DFT results

When unstrained As2Se3 (P21/c) is measured, the volume is 25.62 Å³/atom (diffraction). At the PET-OMAD-S+D3(BJ) (machine-learned potential) level, arsenic triselenide (R-3m) (+3.6% biaxial strain parallel to (0001)) shows an average volume per atom of 22 A^3/atom.

At the MACE-MPA-0 (machine-learned potential) level, ZnAgCaSi2 (I-4m2) shows an average volume per atom of 19 A^3/atom.

At the PBEsol level, Au3Mg3Ge (R-3m) shows an average volume per atom of 19 A^3/atom.

According to HSE06, In3Sc2Mg (P2/m) has an average volume per atom of 22 A^3/atom.

According to LDA, CdSnTe2 (P3m1) (+3% biaxial strain parallel to (0001)) has an average volume per atom of 35 A^3/atom.

According to PBEsol+SOC, SrAsH (P2_1/m) has an average volume per atom of 21 A^3/atom.

In the lab, TiSe2 (P-3m1) shows a volume of 21.80 Å³/atom (diffraction). According to SevenNet-0+D3(BJ) (machine-learned potential), titanium diselenide (P2_1/c) (remark: doubtful: it relaxed to a cell whose proportions differ from the given one's by over 8%) has an average volume per atom of 20 A^3/atom.

According to PBEsol, Pb3CaF8 (Pm-3m) has an average volume per atom of 16 A^3/atom.

At the PBEsol level, Al2InScN4 (P-4m2) (-1.2% biaxial strain parallel to (100)) shows an average volume per atom of 12 A^3/atom.

According to r²SCAN, NbSrNO2 (I4cm) (uniaxial strain ∥ [110]: +1%) has an average volume per atom of 13 A^3/atom.

According to PBEsol, La2ZnAl3 (R-3m) has an average volume per atom of 21 A^3/atom.

According to optPBE-vdW, ZnNaRbF6 (P312) has an average volume per atom of 18 A^3/atom.

According to WC, K3ClBr2 (P-3m1) has an average volume per atom of 33 A^3/atom.

At the SCAN+rVV10 level, Cr7Mo (I4/mmm) (+2% biaxial strain parallel to (001)) shows an average volume per atom of 12 A^3/atom.

At the HISS level, AlNaSe2 (C2/c) (+0.8% biaxial strain parallel to (001)) shows an average volume per atom of 25 A^3/atom.

According to mBEEF, wurtzite BeSe (P63mc) (+3% biaxial strain in the (11-20) plane) has an average volume per atom of 18 A^3/atom.

At the PBEsol level, CuMo2C (P6_3/mmc) shows an average volume per atom of 13 A^3/atom.

According to PBEsol, PbSnAcKSe4 (I-4m2) has an average volume per atom of 30 A^3/atom.

At the LDA level, PtScAs (F-43m) shows an average volume per atom of 18 A^3/atom.

At the PET-MAD-S 1.6 (machine-learned potential) level, NaLiZnGeSe4 (Pc) shows an average volume per atom of 26 A^3/atom.

According to r2SCAN+rVV10, VNb3CN2 (Immm) has an average volume per atom of 11 A^3/atom.

Measurements on InNbO4 (P2/c) find a volume of 11.96 Å³/atom (diffraction). At the r²SCAN level, indium niobate (I-4m2) shows an average volume per atom of 14 A^3/atom.

At the PBEsol level, Tl2YLaS4 (P2/m) shows an average volume per atom of 27 A^3/atom.

At the r2SCAN+SOC level, CuMoNbTi (F-43m) (+1% biaxial strain parallel to (001)) shows an average volume per atom of 16 A^3/atom.